First-principles data

[PBEsol0] SiO2 (silica) (P21/c), (001) in-plane biaxial strain of -1%: computed smallest valence-to-conduction band gap at the same k-point = 8.265 eV; vs experiment: unstrained SiO2 (P42/mnm): optical gap 8.75 eV (single crystal, 290 K, optical absorption threshold)
[DFT (LDA)] Cs3 Te4 V1 (I-43m): second-order elastic constant C11 = 32.08 GPa, second-order elastic constant C12 = 6.29 GPa, second-order elastic constant C44 = -5.01 GPa